First-principles data

- rock salt SnSb: AM05 density of states within about 0.4 eV of the Fermi level 0.476 states/eV per atom
- B2NAs (space group P-4m2, tetragonal), +1% biaxial strain in the (001) plane: DFT (LDA) energy relative to the unstrained cell 2.642 meV/atom, mean in-plane stress, positive in tension 4.453 GPa
- MoTaN2 (space group Pmm2, orthorhombic): DFT (LDA) calculated band gap 0.00 eV
- CuGa2 (space group P-3m1, trigonal): DFT-PBEsol elastic Debye temperature 285.8 K
- B1 SrO: DFT (LDA) calculated smallest direct gap 3.167 eV; vs experimental value: smallest direct gap 5.79 eV (NaCl type, single crystal, 2 K, direct gap at X point)
- AlSb (space group F-43m, cubic), +2.25% uniaxial strain along [111], other dimensions held: PBE+D3(BJ) (remark: doubtful) mean electron mass 0.16 m_e; vs experimental value: unstrained AlSb (F-43m): electron mass 0.39 m_e (300 K)
- CaZn2As2 (space group P-3m1): DFT-PBEsol lowest optical phonon at the zone centre (negative if imaginary) 60.96 cm⁻¹, mean lattice thermal conductivity at 300 K 4.516 W/(m K), lattice thermal conductivity across the c axis at 300 K 5.363 W/(m K), lattice thermal conductivity along the c axis at 300 K 2.822 W/(m K), mean lattice thermal conductivity at 300 K with a single isotope of each element 4.561 W/(m K)
- ScCd (space group Pm-3m), on the lattice of AgCd: AM05 density of states within about 0.2 eV of the Fermi level 1.100 states/eV per atom, mean Fermi velocity 3.122 10⁵ m/s
- Al5Nb3 (space group P4/mmm, tetragonal): DFT-PBE volume 16.5 Å³/atom
- rock salt RbCl (space group Fm-3m, cubic), at 1 GPa: DFT-PBEsol volume 33.2 Å³/atom; vs experimental value: RbCl (Fm-3m) at ambient pressure: volume 35.63 Å³/atom (diffraction)
- AlN (space group F-43m): DFT-PBEsol Poisson's ratio (Hill average) 0.251, Vickers hardness (empirical estimate) 18.15 GPa, longitudinal speed of sound in a polycrystal 10.54 km/s, transverse speed of sound in a polycrystal 6.083 km/s, elastic Debye temperature 918.9 K; vs experimental value: AlN (P63mc): Poisson's ratio 0.234 (polycrystal, ultrasonic), longitudinal speed of sound 10.92 km/s (single crystal, average of measured single-crystal elastic constants), transverse speed of sound 6360 m/s, Debye temperature 966 K (single crystal, from elastic constants, average of measured single-crystal elastic constants); AlN (phase not stated): Knoop hardness 12 GPa (1 kg load)
- NbWMoNi (space group F-43m): DFT (LDA) (remark: without LO-TO splitting) top optical phonon 230 cm-1